Calculated properties

crystal  experimental value  theory  average volume per atom [Å³ per atom]
beta-Co  volume 11.13 Å³/atom (diffraction)  LDA  10.2